At the PET-OMAD-S (machine-learned potential) level, tetragonal Hf₄CN [I4̄m2] shows a lowest zone-centre optic mode frequency (negative when imaginary) of 110.9 1/cm.
At the r²SCAN level, HgCdSSe [Pmm2] shows a bulk elastic modulus of 55 GPa.
According to HSE, Pb3Sn2SeTe4 [I4mm] (at 1.5 GPa) has a calculated band gap of 0.34 eV.
At the r²SCAN level, Li2SnGeSe3S [Cm] (+1.6% biaxial strain in the (100) plane) shows a calculated direct band gap of 1.885 eV.
According to r²SCAN, orthorhombic aluminum antimonate (AlSbO₄) [Cmmm] (constrained to the AlAsO₄ lattice) has an avg. NN distance rNN of 1.833 angstrom and a mean distance between the antimony site and the 6 closest atoms of 1.910 angstrom.
According to PET-OMAD-S (machine-learned potential), rhombohedral ordered Ba₀.₅Ca₀.₅S [R3̄m] has a VRH shear modulus G of 29.46 GPa, a polycrystalline Young's modulus (Hill) of 74.28 GPa, a stiffness matrix element C11 of 84.96 GPa, a stiffness matrix element C12 of 30.61 GPa, a stiffness matrix element C13 of 36.82 GPa and a stiffness matrix element C33 of 87.45 GPa.
According to OFR2, tetragonal CrRh [P4/mmm] has a DOS within ~0.2 eV of EF of 0.863 states/eV per atom and a mean magnitude of the group velocity on the Fermi surface of 4.330 10⁵ m/s.
At the r²SCAN level, rhombohedral Hf₂GaN [R3m] (under an applied pressure of 5 GPa) shows a resistivity–mean free path product in the basal plane of 13.41 10⁻¹⁶ Ω m² and a ρ × λ parallel to the c axis of 22.98 10⁻¹⁶ Ω m².
In experiments on unstrained Fe3Ga (Pm-3m), the volume is 12.45 Å³/atom (diffraction). At the r²SCAN level, D019 Fe3Ga [P63/mmc] (-0.8% uniaxial strain along [0001]) shows an average volume per atom of 12.1 Å^3/atom.
At the LDA level, cubic ZnRh₂ [Fd3̄m] shows a calculated band gap of 0.00 eV.
In the lab, SrZn2P2 (P-3m1) shows a highest zone-centre phonon of 313 cm⁻¹ (film, Raman). According to GGA-PBEsol, trigonal SrZn₂P₂ [P3̄m1] (remark: without LO-TO splitting) has a top zone-centre optical mode of 298 1/cm.
According to HSE, monoclinic K₂Na₂SnO₄ [C2/m] has a lowest zone-centre optic mode frequency (negative when imaginary) of 112.8 1/cm.
At the GGA-PBEsol level, monoclinic TlHfS₂Cl [P2₁/m] (under uniaxial strain of +3% in the [010] direction, other dimensions fixed) (remark: doubtful) shows a static k value of 26.2.
According to rev-vdW-DF2, AuAs [P-3m1] (remark: doubtful) has a mean magnitude of the group velocity on the Fermi surface of 7.908 10⁵ m/s.
At the r²SCAN+rVV10 level, K2PbHfTe4 [P2/m] (at 2 GPa) shows an average volume per atom of 32.6 Å^3/atom.
At the MACE-MPA-0 (machine-learned potential) level, tetragonal V₂NbNi [P4/mmm] shows a VRH shear modulus G of 35.01 GPa, a polycrystalline Young's modulus (Hill) of 98.32 GPa, a stiffness matrix element C11 of 227.4 GPa, a stiffness matrix element C12 of 175.2 GPa, a stiffness matrix element C13 of 125.6 GPa and a stiffness matrix element C33 of 236.3 GPa.
Measurements on unstrained K (Im-3m) find a volume of 72.23 Å³/atom (78 K, diffraction). At the optPBE-vdW level, bcc potassium metal (-2% isotropic strain within the (001) plane) shows an average volume per atom of 70.5 Å^3/atom.
At the r²SCAN+D3(BJ)-ATM level, triclinic Cu₂Al₂Te₂SeS [P1] shows a mh* (harmonic average over directions) of 0.393 m₀ and a mixing enthalpy with respect to C2 Cu₂Al₂SeS₃ and C2 Cu₂Al₂Te₃Se of 19.32 meV per atom.
At the TASK level, trigonal Sr₂MgTe₃ [P3̄m1] shows a mh* (harmonic average over directions) of 0.441 m₀.
At the GGA-PBEsol level, Ti4ZrRh [P4/mmm] shows a bulk elastic modulus of 131 GPa.
According to PET-OMAD-S (machine-learned potential), orthorhombic Hf₂TaNbGe₂ [Immm] has an E_f of -0.65 eV per atom.
At the PET-MAD-S 1.6 (machine-learned potential) level, hexagonal copper(III) fluoride (CuF₃) [P6₃22] (-3% isotropic strain within the (101̄0) plane) shows a strain energy per atom of 8.813 meV per atom and a half-trace of the in-plane stress tensor (compression negative) of -4.443 GPa.
At the HISS level, tetragonal AuPd₂Zn [P4/mmm] (remark: doubtful: it relaxed to a cell whose proportions differ from the given one's by over 8%) shows a DOS within ~0.2 eV of EF of 0.185 states/eV per atom and a mean magnitude of the group velocity on the Fermi surface of 9.598 10⁵ m/s.
At the LDA level, pseudocubic Si₃P₄ [P4̄3m] (remark: doubtful: the gap is so narrow that the bands may be inverted) shows an electron effective mass m* of 0.36 m₀.
When SrSnO3 (Pnma) is measured, the band gap is 4.1 eV. At the LAK level, rhombohedral strontium stannate (SrSnO₃) [R3̄c] shows a calculated band gap of 2.70 eV.
According to MACE-MPA-0 (machine-learned potential), rhombohedral Na₄SrAs₂ [R3̄m] has a stiffness matrix element C44 of 15.44 GPa, a Poisson's ratio νH in the Hill approximation of 0.266, a longitudinal wave speed cL in a polycrystal of 4.187 km s⁻¹, a transverse wave speed cT in a polycrystalline solid of 2.365 km s⁻¹ and a Debye temperature (elastic) of 265.5 K.
At the r²SCAN level, CsAlBiH [P3m1] shows an electron effective mass m* of 0.08 m₀.
According to HSE, TiMo3 [Cmcm] has a DOS within ~0.2 eV of EF of 0.682 states/eV per atom.
At the HSE level, Ba2IrNiO6 [Fm-3m] shows an average volume per atom of 13.0 Å^3/atom.
According to r²SCAN, trigonal InAl₂N₃ [P3̄m1] (under uniaxial strain of +3% in the [11̄00] direction) has a strain energy per atom of 9.395 meV per atom and a σ_uniaxial (tensile > 0) of 10.02 GPa.
According to HSE, tetragonal HfZrSn₂Te₈ [I4̄m2] has an average volume per atom of 34.7 Å^3/atom.
According to MACE-MPA-0 (machine-learned potential), trigonal Ni₂In₃ [P3̄m1] (remark: without LO-TO splitting) has a top zone-centre optical mode of 191 1/cm.